Calculated properties

At the r2SCAN+SOC level, Cu$_4$TiTe$_4$ in I-42m shows a theoretical band gap of 1.0 eV. At the GGA-PBEsol level, La$_3$ZnIn$_2$ in P4/mmm shows a theoretical band gap of 0.0 eV. At the HSE level, ZrIrAs in F-43m (fixed TiIrAs cell) shows a theoretical band gap of 2.3 eV. According to HSE12, MnFeSi$_8$ in Cmmm has a theoretical band gap of 0.0 eV. At the r²SCAN level, trigonal cesium nonachlorodibismuthate shows a theoretical band gap of 3.5 eV. Experimentally, Cs3Bi2Cl9 (Pnma) has an optical gap of 3.28 eV (the energy of the exciton peak, at room temperature, by spectroscopic ellipsometry, on a single crystal). At the r2SCAN+D3(BJ) level, iodine monobromide (IBr) in P2$_1$/c (under 3 GPa pressure) shows a theoretical band gap of 1.6 eV. According to r²SCAN, Au$_2$Zn in Cmc2$_1$ has a theoretical band gap of 0.0 eV. At the HSE06+D3(BJ) level, GeTeI in P-1 shows a theoretical band gap of 0.6 eV. At the vdW-DF-C09 level, B$_6$C in R-3m shows a theoretical band gap of 0.0 eV. At the HSE level, Sr$_3$La$_3$AlGa$_2$Si$_3$ in C2 shows a theoretical band gap of 0.0 eV. At the GGA-PBEsol level, Sr$_2$Sn$_4$Te$_5$S in C2/m shows a theoretical band gap of 0.4 eV. According to TASK, Li2Al2SSe3 in C2 has a theoretical band gap of 4.7 eV. According to AM05, KNaCdSn in F-43m has a theoretical band gap of 0.0 eV. According to CAM-B3LYP, Sr$_2$SCl$_2$ in P-3m1 has a theoretical band gap of 7.8 eV. According to HSE, NiCu$_2$ in Cmcm has a theoretical band gap of 0.0 eV. At the HSE12s level, Ti$_2$ZnCl$_4$ in C2/m (under 2 GPa pressure) shows a theoretical band gap of 0.0 eV.